We ran hybrid DFT (HSE06) on monoclinic Ge2Nb2O7 (P21, #4) and found that its computed least direct gap is 2.72 eV.
When Te2SeO7 (Pmn21) is calculated with hybrid DFT (HSE06), the computed least direct gap is 4.71 eV.
Measurements on LiInS2 (Pna21) find a band gap of 3.56 eV (295 K, optical transmittance). We ran hybrid DFT (HSE06) on orthorhombic LiInS2 and found that its computed least direct gap is 3.36 eV.
When HfSn2F8 (C2/m) is calculated with hybrid DFT (HSE06), the computed least direct gap is 5.39 eV.
We ran hybrid DFT (HSE06) on rhombohedral Ag3AsSe3 (R3c, #161) and found that its computed least direct gap is 1.78 eV.
When tetragonal Zr3GeO8 (I-42m, #121) is calculated with hybrid DFT (HSE06), the computed least direct gap is 5.95 eV and the computed band gap with spin-orbit coupling is 5.73 eV.
We ran hybrid DFT (HSE06) on SrInP (Pnma) and found that its computed least direct gap is 0.77 eV and its computed band gap with spin-orbit coupling is 0.24 eV.
In the lab, Cu2HgSiTe4 (I-42m) shows a density of 6.551 g/cm³ (stannite, 300 K, X-ray). When tetragonal Cu2HgSiTe4 (I-42m, #121) is calculated with HSE06+D3, the computed least direct gap is 1.01 eV, the computed band gap with spin-orbit coupling is 0.72 eV, the density is 6.73 g/cm³ and the energy above competing phases is -16 meV/atom.
When triclinic CrRh7Se36Cl24 (P1, #1) is calculated with hybrid DFT (HSE06), the computed least direct gap is 2.48 eV.
We ran hybrid DFT (HSE06) on rhombohedral InGeSe3 (R-3, #148) and found that its computed least direct gap is 1.82 eV and its computed band gap with spin-orbit coupling is 1.40 eV.
As measured, BeO (P63mc) has a band gap of 10.5 eV and a density of 3.02 g/cm³ (bromellite). We ran hybrid DFT (HSE06) on wurtzite BeO (P63mc) and found that its computed least direct gap is 9.64 eV, its density is 3.05 g/cm³ and its energy above competing phases is -2862 meV/atom.
When orthorhombic Mg2HgTe3 (Cmc21, #36) is calculated with hybrid DFT (HSE06), the computed least direct gap is 2.13 eV.
Measurements on CdZn4S5 (alloy, F-43m) find a band gap of 3.25 eV (film, 190 nm, optical absorption). When trigonal CdZn4S5 (P3m1, #156) is calculated with hybrid DFT (HSE06), the computed least direct gap is 2.58 eV.
We ran hybrid DFT (HSE06) on pyrochlore Tb2Sn2O7 (remark: 4f levels left out) and found that its computed least direct gap is 4.54 eV and its computed band gap with spin-orbit coupling is 4.53 eV.
Experiment gives LaGaO3 (Pnma) a band gap of 4.4 eV (orthorhombic perovskite). When orthorhombic perovskite LaGaO3 is calculated with hybrid DFT (HSE06), the computed least direct gap is 5.59 eV.
Measurements on HgIn2Se4 (I-4) find a band gap of 1.45 eV. When defect chalcopyrite HgIn2Se4 is calculated with hybrid DFT (HSE06), the computed least direct gap is 1.45 eV and the computed band gap with spin-orbit coupling is 1.31 eV.